| Formula | Symmetry | Case | Functional | Remark | Result | measured |
|---|---|---|---|---|---|---|
| LiFePO4 | Pnma | +1.6% biaxial strain in the (100) plane | PET-OMat-S (machine-learned potential) | not the ground state | average volume per atom 11.0 Å³/atom | unstrained LiFePO4 (Pnma): volume 10.39 Å³/atom (293 K, diffraction) |
| Pb<sub>3</sub>Si<sub>3</sub>N<sub>8</sub> | No. 174 | - | vdW-DF2 | doubtful: the gap is so narrow that the bands may be inverted | average electron effective mass 0.27 mₑ | - |
| KLiO | No. 139 | - | DFT (LDA) | doubtful | hole effective mass (harmonic mean over directions) 3.606 mₑ | - |
| Au<sub>5</sub>HBr<sub>4</sub> | No. 139 | - | PBE+D3(BJ) | doubtful | c-axis length 4.089 Å | - |
| otavite (cadmium carbonate) | No. 167 | +1.5% (10-10) biaxial strain | HSE06@PBE | - | calculated min. direct gap 5.390 eV | - |
| Zr<sub>3</sub>Si<sub>3</sub>N<sub>8</sub> | No. 174 | - | GLLB-SC | - | average electron effective mass 0.49 mₑ | - |
| MgZn<sub>5</sub>O<sub>6</sub> | No. 156 | - | DFT (r2SCAN) | - | calculated min. direct gap 1.453 eV | - |
| In<sub>2</sub>SbAsSeTe<sub>5</sub> | No. 6 | +2% (001) biaxial strain | PBE+D3(BJ) | - | longest center-to-vertex distance in the Te coordination polyhedron 3.112 Å; lattice strain perpendicular to the (001) planes -2.707 % | - |